LaTa2Sn2 (space group I4/mmm) by PET-OMAD-S (machine-learned potential) → bulk modulus B 109 GPa
LaSn2BiO6 (space group R-3, no. 148), +1.5% [11-20] uniaxial strain by PBEsol → calculated bandgap energy 1.09 eV
Ba2TiSnO6 (space group P4/mmm, no. 123), [001]–[110] shear strain: +3.6% by PBEsol+U → calculated minimum direct energy gap 2.954 eV
Nb6Cr5Ni (space group Immm, no. 71) by SevenNet-0 (machine-learned potential) → lowest optical-branch frequency at the BZ center (negative for an imaginary mode) 90.79 cm⁻¹
GeAsS3 (space group C2/m, no. 12) by B3PW91 → onset energy of strong light absorption (abs. coeff. 10/μm) 3.097 eV, reflectivity R(λ = 589 nm) 26.99 %, real part of the complex refractive index at 589 nm 3.163, real part of the complex refractive index at 193 nm 1.832, extinction coefficient at 193 nm 2.098; vs observed: GeAsS3 (amorphous): refractive index 2.3 (at 632.8 nm, after light exposure, film under 100 nm thick, spectrophotometry)
Cu3Ag3Sn2In2 (space group Pm, no. 6) by r²SCAN+SOC → ΔE_f 0.08 eV atom⁻¹
Hf3Pd (space group Pm-3n, no. 223) by HSE06 → calculated bandgap energy 0.00 eV
CoPdPt6Ge4 (space group Pm, no. 6) by SevenNet-0 (machine-learned potential) (remark: doubtful: it relaxed to a cell whose proportions differ from the given one's by over 8%) → bulk modulus B 126 GPa
CaSb2RuO6 (space group R3, no. 146) by HSE06 (remark: doubtful) → calculated bandgap energy 1.57 eV
CsCl-type VRu by SCAN → mean density of states in a window of roughly ±0.2 eV centred on E_F 1.498 states/eV per atom, ⟨v_F⟩ 3.278 10⁵ m/s
CClN (space group R3m, no. 160) by HSE06+D3 → average volume per atom 21.3 Å³ per atom; vs observed: CClN (Pmmn): volume 21.63 Å³/atom (diffraction)
MnCuZn6 (space group P4/mmm, no. 123) by r2SCAN → net magnetic moment μ 0.45 μ_B/atom